Simulation summary

Ba2HfS2Se2 (I4/mmm), (100) surface, 12.3 Å film by DFT-HSE06 → ionization potential 4.87 eV
(112̄0) ordered Mg₀.₂₅Cd₀.₇₅S₀.₂₅Te₀.₇₅ surface (No. 160), 8.9 Å film by DFT-PBEsol → ionization potential 5.58 eV
(110) Bi₂MgBa₂ surface (No. 36), 4.8 Å film by DFT-r2SCAN → ionization potential 3.25 eV
Hf2SnSe6 (C2/m), sheet, 1 layer by mBEEF → ionization potential 6.34 eV
(112̄0) Cu₂YLaO₄ surface (No. 164), 3.7 Å film by HISS+SOC → ionization potential 5.70 eV
ScSeS (P21), (100) surface, 14.7 Å film by DFT-HSE06 (remark: doubtful: the cells may differ in a second way, such as a distortion that only some of them made, so their differences needn't come from the stated change) → ionization potential 4.95 eV
(112̄0) ordered Sn₀.₄Ge₀.₆Se₀.₄Te₀.₆ surface (No. 160), 4.2 Å film by DFT-r2SCAN → ionization potential 4.97 eV
SrPb2O2Cl2 (C2/m), sheet, 2 layers by HISS → ionization potential 7.06 eV
(010) ordered InP₀.₄As₀.₄Sb₀.₂ surface (No. 8), 8.6 Å film by DFT-HSE06 → ionization potential 5.34 eV
Cu₂O (copper(I) oxide) (No. 63), (100) surface, 3.7 Å film by DFT-PBEsol → ionization potential 5.43 eV; vs measured: Cu2O (Pn-3m): ionisation energy = 5.15 eV (photoemission threshold)
SrSnO₃ (strontium stannate) (No. 63), (110) surface, 9.2 Å film by DFT-PBEsol → ionization potential 5.17 eV; vs measured: SrSnO3 (Pnma): ionisation energy = 8.024 eV (film, 11 nm, in situ UPS)
(112̄0) NiPtHf₂Si₂ surface (No. 160), 8.3 Å film by HSE12s → ionization potential 4.10 eV
TlOCl (thallium oxychloride) (No. 59), 2D sheet, 2 layers by rVV10 → ionization potential 7.65 eV
PtTeCl₂ (No. 2), 2D sheet, 4 layers by DFT-r2SCAN → ionization potential 7.02 eV
(010) WMg₃O₆ surface (No. 14), 10.6 Å film by N12-SX → ionization potential 6.67 eV
(101̄0) MgBa₂F₆ surface (No. 164), 14.9 Å film by DFT-HSE06 → ionization potential 7.25 eV